Simulation summary

compound & symmetry & case & functional & result & lab value \\
\hline
wurtzite InN & P63mc & - & DFT (PBE) & unit-cell parameter a 3.575 Å; unit cell dimension c 5.778 Å; D_calc 6.691 g/cc; average nearest-neighbor distance 2.180 Å; shortest nearest-neighbor distance 2.180 Å & a = 3.545, c = 5.703 Å (wurtzite, 298 K), density 6.88 g/cm³ (wurtzite, 300 K) \\
Pb5S2Se3 & C2/m & - & DFT (PBE) & unit-cell parameter a 14.38 Å; cell length b 4.338 Å; unit cell dimension c 10.62 Å; angle between the a and c axes of the conventional cell 119.5 deg & - \\
WMoN2 & P3m1 & - & DFT (PBE) & unit-cell parameter a 2.936 Å; unit cell dimension c 6.352 Å & - \\
Ag2As2S3Te3 & Cm & - & DFT (PBEsol) & unit-cell parameter a 11.59 Å; cell length b 7.558 Å; unit cell dimension c 6.443 Å; D_calc 5.718 g/cc; average nearest-neighbor distance 2.419 Å; angle between the a and c axes of the conventional cell 119.6 deg & - \\
InB3P2Sb2 & R3m & substitutional Sn impurity at the In site (SnIn), 1-in-4 replacement & DFT (PBE) & unit-cell parameter a 3.703 Å; unit cell dimension c 37.42 Å; doped-site bond distance d_avg, averaged over the 3 nearest neighbours 2.458 Å; per-atom volume change ΔV/V0 0.203 % & - \\
Li3Cl2Br & C2/m & - & DFT (r2SCAN) & unit-cell parameter a 6.397 Å; cell length b 11.06 Å; unit cell dimension c 3.686 Å & - \\
LaNiBN & P4/nmm & - & DFT (PBE) & unit-cell parameter a 3.751 Å; unit cell dimension c 7.447 Å & a = 3.72, c = 7.59 Å \\
Ga2TeSe & R3m & - & PBE+D3(BJ) & unit-cell parameter a 3.938 Å; unit cell dimension c 24.31 Å; D_calc 5.281 g/cc; average nearest-neighbor distance 2.512 Å; average interlayer distance d 8.102 Å & - \\
Hf3ZrS8 & P-3m1 & substitutional Ta impurity at the Hf site (TaHf) (site 1 of 2), 1-in-9 replacement & rVV10 & unit-cell parameter a 3.653 Å; unit cell dimension c 23.41 Å; doped-site bond distance d_avg, averaged over the 6 nearest neighbours 2.515 Å; per-atom volume change ΔV/V0 -1.137 % & - \\
CrSi2-type TaGe2 & - & - & DFT (PBEsol) & unit-cell parameter a 4.942 Å; unit cell dimension c 6.730 Å; D_calc 11.42 g/cc; average nearest-neighbor distance 2.652 Å; shortest nearest-neighbor distance 2.646 Å & a = 4.95, c = 6.74 Å (hexagonal), density 11.392 g/cm³ (CrSi2 type, X-ray density) \\
Ga2AlPSb2 & P3m1 & - & DFT (r2SCAN) & unit-cell parameter a 4.193 Å; unit cell dimension c 10.31 Å & - \\
CoNi2 & - & (0001)-oriented film, thickness ≈ 12 Å, indexed as {111} in the underlying cubic cell & DFT (PBEsol) & unit-cell parameter a 2.452 Å; average nearest-neighbor distance 2.425 Å; thickness between the outermost atoms 9.924 Å & - \\
ZrBr & R-3m & - & PBE+D3(BJ) & unit-cell parameter a 3.487 Å; unit cell dimension c 27.99 Å; D_calc 5.784 g/cc; average nearest-neighbor distance 2.762 Å; average interlayer distance d 9.331 Å & a = 3.503, c = 28.071 Å (X-ray powder diffraction) \\
MnP-type PtSi & - & substitutional Sb impurity at the Si site (SbSi), doped with 12.5% antimony & DFT (PBEsol) & unit-cell parameter a 5.735 Å; cell length b 3.648 Å; unit cell dimension c 5.969 Å; doped-site bond distance d_avg, averaged over the 8 nearest neighbours 2.760 Å; per-atom volume change ΔV/V0 4.828 % & - \\
Cd3ZnSe4 & P-43m & - & DFT (PBE) & unit-cell parameter a 6.083 Å; D_calc 5.300 g/cc; average nearest-neighbor distance 2.572 Å; avg. distance from Se to its 4 NNs 2.636 Å & - \\
BaSiN2 & Cmce & - & DFT (PBEsol) & unit-cell parameter a 5.607 Å; cell length b 11.35 Å; unit cell dimension c 7.565 Å; D_calc 5.338 g/cc; average nearest-neighbor distance 1.998 Å; shortest nearest-neighbor distance 1.722 Å & a = 5.605, b = 11.361, c = 7.585 Å (150 K, diffraction, on the paper's own axes) \\
corundum-type In2O3 & R-3c & - & DFT (PBEsol) & unit-cell parameter a 5.518 Å; unit cell dimension c 14.55 Å; D_calc 7.210 g/cc; average nearest-neighbor distance 2.133 Å; shortest nearest-neighbor distance 2.133 Å & a = 5.487, c = 14.51 Å (α, corundum), density 7.31 g/cm³ (rhombohedral, calculated from the unit cell) \\
In2AlBAs4 & Pmm2 & - & DFT (r2SCAN) & unit-cell parameter a 3.968 Å; cell length b 7.971 Å; unit cell dimension c 5.793 Å; D_calc 5.140 g/cc; average nearest-neighbor distance 2.333 Å; average distance between each As atom and its closest neighbour 2.235 Å & - \\
Li4AgF5 & R-3m & substitutional Pb impurity at the Ag site (PbAg), 1-in-4 replacement & DFT (PBE) & unit-cell parameter a 2.947 Å; unit cell dimension c 39.29 Å; doped-site bond distance d_avg, averaged over the 6 nearest neighbours 2.569 Å; per-atom volume change ΔV/V0 2.647 % & - \\
W2Mo2Se7Te & P3m1 & - & PBE+D3(BJ) & unit-cell parameter a 3.305 Å; unit cell dimension c 25.77 Å & - \\
LiZnSb & F-43m & substitutional Si impurity at the Sb site (SiSb), 1-in-8 replacement & DFT (r2SCAN) & unit-cell parameter a 6.278 Å; doped-site bond distance d_avg, averaged over the 8 nearest neighbours 2.563 Å; per-atom volume change ΔV/V0 -3.055 % & - \\
W2MoSi6 & C222 & - & DFT (PBEsol) & unit-cell parameter a 4.573 Å; cell length b 7.929 Å; unit cell dimension c 6.591 Å; D_calc 8.784 g/cc; average nearest-neighbor distance 2.555 Å; avg. distance from Si to its 10 NNs 2.609 Å & - \\
Ge3Si3N8 & Pm & - & DFT (PBE) & unit-cell parameter a 7.867 Å; cell length b 3.014 Å; unit cell dimension c 7.896 Å; D_calc 4.230 g/cc; average nearest-neighbor distance 1.771 Å; angle between the a and c axes of the conventional cell 119.7 deg & - \\
In2V2O3S3 & C2 & substitutional Cl impurity at the S site (Cl_{S}) (4-fold site), doped with 11.1% chlorine & DFT (PBE) & unit-cell parameter a 10.88 Å; cell length b 5.756 Å; unit cell dimension c 6.395 Å; doped-site bond distance d_avg, averaged over the 4 nearest neighbours 2.809 Å; per-atom volume change ΔV/V0 1.723 % & - \\